[MACE-MPA-0 (machine-learned potential)] Ti4CoPd (P4/mmm): lowest optical phonon at the zone centre (negative if imaginary) = 94.45 cm⁻¹
[DFT (PBEsol)] VPd3 (Pm-3m): volume = 14.1 Å³ per atom [experiment: VPd3 (I4/mmm): volume = 14.34 Å³/atom (diffraction)]
[DFT (LDA)] In2Zn2O5 (P-3m1): calculated smallest direct gap = 1.129 eV
[PET-OMat-S (machine-learned potential)] CrPt4Zn (P4/mmm) (remark: not the ground state): bulk modulus = 198 GPa
[DFT (PBEsol)] Al6Sb5As (Cm) (remark: doubtful): mean electron mass = 0.11 electron masses
[SevenNet-l3i5 (machine-learned potential)] Ti3Ir2NiAl2Si (Amm2): bulk modulus = 187 GPa
[SCAN] Mg2SnZnO4 (P2/m), at p = 4 GPa: mean electron mass = 0.45 electron masses
[r2SCAN+SOC] Y2IrPd3 (R-3m), at p = 8 GPa: volume = 17.5 Å³ per atom
[DFT (PBEsol)] HfV6Mn2 (C2/m): density of states within about 0.2 eV of the Fermi level = 1.066 states/eV per atom, shear modulus (Hill average) = 53.54 GPa, Young's modulus (Hill average) = 147.5 GPa, Poisson's ratio (Hill average) = 0.378, longitudinal speed of sound in a polycrystal = 5.705 km/s, transverse speed of sound in a polycrystal = 2.529 km/s
[DFT (r2SCAN)] NbWRu2Ni4Si10 (C2), at p = 1.5 GPa: lattice constant a = 5.556 Å, lattice constant b = 16.55 Å, lattice constant c = 5.554 Å, density = 6.471 g/cm³, mean distance to the nearest neighbour = 2.367 Å, shortest distance from W to its first shell of neighbours = 2.440 Å
[MVS] YbPd5Al2 (I4/mmm) (remark: doubtful): density of states within about 0.2 eV of the Fermi level = 0.335 states/eV per atom
[hybrid DFT (HSE06)] RuAgF6 (R-3), uniaxial strain ∥ [0001]: +2.4%, transverse dimensions constant: net moment = 0.38 μB per atom
[r2SCAN+SOC] In3As2Sb (Immm): volume = 24.7 Å³ per atom
[rev-vdW-DF2] Si3Te4 (R-3m): density = 5.470 g/cm³, mean distance to the nearest neighbour = 2.767 Å, lattice constant a = 3.922 Å, lattice constant c = 40.65 Å, mean distance from the Si site to its 6 nearest neighbours = 2.841 Å
[DFT (PBEsol)] Ta6Pt7 (R-3m): volume = 16.3 Å³ per atom
[MACE-MPA-0 (machine-learned potential)] Hf5ZrO3 (R3): bulk modulus = 160 GPa
[hybrid DFT (HSE06)] Ni2AgCu5 (Pmm2), -3% axial strain in the [100] direction: density of states within about 0.2 eV of the Fermi level = 0.309 states/eV per atom, energy relative to the unstrained cell = 4.288 meV/atom, uniaxial stress, positive in tension = -3.605 GPa
[PET-OMAD-S (machine-learned potential)] NiAs-type TiSe (P63/mmc), at 3 GPa: volume = 16.1 Å³ per atom [experiment: TiSe (P63/mmc) at ambient pressure: volume = 17.06 Å³/atom (diffraction)]
[rev-vdW-DF2] Mo2SSe3 (P2_1/m): volume = 19.9 Å³ per atom
[MS0] Mo2IrGe2 (P4/mbm): density of states within about 0.2 eV of the Fermi level = 0.877 states/eV per atom
[MS-B86bl] Co3CuSn4 (P3m1): net moment = 0.61 μB per atom
[HSE12s] TiVCSi (P-3m1), -2.4% uniaxial strain along [0001]: calculated band gap = 0.00 eV
[HISS] FePb2C6N6 (P-3): calculated smallest direct gap = 5.329 eV
[PET-OMat-S (machine-learned potential)] In4AlP2Sb3 (C2): energy of formation = 0.09 eV per atom
[DFT (r2SCAN)] CoNiAl2 (P4/mmm) (remark: without LO-TO splitting): top optical phonon = 395 cm⁻¹
[DFT (PBEsol)] GeSb3 (R-3m), keeping the SnSb3 lattice: density of states within about 0.2 eV of the Fermi level = 0.538 states/eV per atom
[MACE-MPA-0 (machine-learned potential)] Hf2ZrO (Cc), +0.5% biaxial strain in the (001) plane: energy relative to the unstrained cell = 0.742 meV/atom, mean in-plane stress, positive in tension = 1.356 GPa
[TASK] Ge2MgS2Te (P-3m1): calculated band gap = 0.92 eV
[DFT (PBEsol)] Sc4CoAu2Ga (R-3m): density of states within about 0.2 eV of the Fermi level = 0.672 states/eV per atom, shear modulus (Hill average) = 37.69 GPa, Young's modulus (Hill average) = 101.6 GPa, elastic constant C11 = 166.5 GPa, elastic constant C12 = 97.55 GPa, elastic constant C13 = 71.09 GPa
[LAK] MgHfRh4Zn2 (P4/mmm) (remark: doubtful: it includes the strain energy of another functional's geometry): energy of formation = -0.71 eV per atom
[DFT (PBEsol)] Zr6Zn7 (R-3m): lowest optical phonon at the zone centre (negative if imaginary) = 80.37 cm⁻¹
[DFT (PBEsol)] SnCdTeSe (P4/mmm): density of states within about 0.2 eV of the Fermi level = 0.181 states/eV per atom, mean Fermi velocity = 7.807 10⁵ m/s